Computed values

gallium aluminum oxide (GaAlO3) in R3m, (0001)-plane biaxial strain: +0.5% by DFT-LDA (remark: doubtful: it relaxed to a cell whose proportions differ from the given one's by over 8%) → hole eff. mass (directional harmonic avg.) 0.750 mₑ, strain energy per atom 0.576 meV atom⁻¹, half-trace of the in-plane stress tensor (compression negative) 2.381 GPa
L12 LaPd3 by DFT (PBEsol) → density 10.61 g/cm^3, average nearest-neighbor distance 2.938 Å, unit-cell parameter a 4.155 Å, Pd–neighbour distance averaged over the 12 closest atoms 2.938 Å; vs experimental value: a = 4.233 Å (ordered Cu3Au type)
GaBPSb in P3m1, at 1.5 GPa by DFT (PBEsol) → theoretical direct band gap 0.861 eV
SiC (silicon carbide) in P-6m2 by DFT (r2SCAN) → density 3.710 g/cm^3, average nearest-neighbor distance 2.082 Å, unit-cell parameter a 2.849 Å, lattice parameter c 2.553 Å, shortest Si nearest-neighbor distance 2.082 Å; vs experimental value: SiC (phase not stated): density = 3.21 g/cm³ (300 K)
rubidium platinum sulfide (Rb2PtS2) in Immm by mBJ → theoretical direct band gap 2.436 eV
B2 MgLa in Pm-3m, +2% [001] uniaxial strain, lateral dimensions fixed by DFT (PBEsol) → intrinsic resistivity at 300 K 43.9 μΩ·cm
Pd in Fm-3m by DFT (r2SCAN) → mean atomic volume 14.9 A^3/atom; vs experimental value: volume = 14.75 Å³/atom (diffraction)
antifluorite lithium oxide by DFT (PBE) → theoretical direct band gap 5.253 eV
rocksalt silver chloride in Fm-3m by SCAN → ΔHf -0.59 eV/atom; vs experimental value: formation enthalpy = -127 kJ/mol (298.15 K)
Cu-Ir compound CuIr in P4/mmm by DFT-LDA (remark: without LO-TO splitting) → highest-frequency Γ mode without LO–TO splitting 259 cm-1
Al3BAs4 in P-43m by DFT (PBEsol) → mean atomic volume 20.4 A^3/atom
GaP (gallium phosphide) by PBEsol0 → theoretical direct band gap 3.483 eV; vs experimental value: smallest direct gap = 2.78 eV (298 K, at zone centre)
scandium indium yttrium nitride (ScInYN3) in P3m1 by DFT (PBE) (remark: doubtful) → hole eff. mass (directional harmonic avg.) 0.425 mₑ
wurtzite magnesium sulfide in P6_3mc by DFT (PBEsol) → θD from elastic constants 346.8 K
Ca2PI in R-3m by PBEsol+D3(BJ) → me* 0.43 mₑ
half-Heusler titanium cobalt antimonide, external pressure of 8 GPa by DFT (r2SCAN) → theoretical direct band gap 2.027 eV
aluminum gallium nitride (AlGaN2) in R-3m by DFT-LDA → me* 0.32 mₑ
xenotime-type lutetium arsenate by DFT-LDA → mean atomic volume 12.3 A^3/atom; vs experimental value: volume = 12.53 Å³/atom (diffraction)
CsAu (cesium auride) in Pm-3m, (110)-plane biaxial strain: +1.2% by WC → theoretical direct band gap 1.162 eV
magnesium zinc selenide (MgZnSe2) in P3m1 by SCAN → hole eff. mass (directional harmonic avg.) 0.400 mₑ
Cu (copper), (001)-plane biaxial strain: -2.4% by DFT (r2SCAN) → 300 K lattice-scattering resistivity in the basal plane 1.655 μΩ·cm, c-axis electron-phonon resistivity at 300 K 1.643 μΩ·cm, e-ph coupling constant 0.123, electron mean free path at 300 K 40.85 nm; vs experimental value: unstrained Cu (Fm-3m): resistivity = 1.678 μΩ cm (polycrystal, 293 K, handbook value), electron–phonon coupling constant = 0.08 (femtosecond pump-probe reflectivity); unstrained Cu (fcc, Fm-3m): resistivity = 1.7 μΩ cm (293 K)
scandium aluminum nitride (ScAlN2) in P-4m2 by MACE-MPA-0 (machine-learned potential) → mean atomic volume 12.5 A^3/atom
L11 PtAg by DFT (r2SCAN) → density 15.67 g/cm^3, average nearest-neighbor distance 2.792 Å, unit-cell parameter a 2.792 Å, lattice parameter c 14.26 Å, ⟨d⟩ from the Ag site to its 12 NNs 2.832 Å
ZnCdSeTe in Pmm2 by GW (G₀W₀@PBE) → theoretical bandgap energy 1.27 eV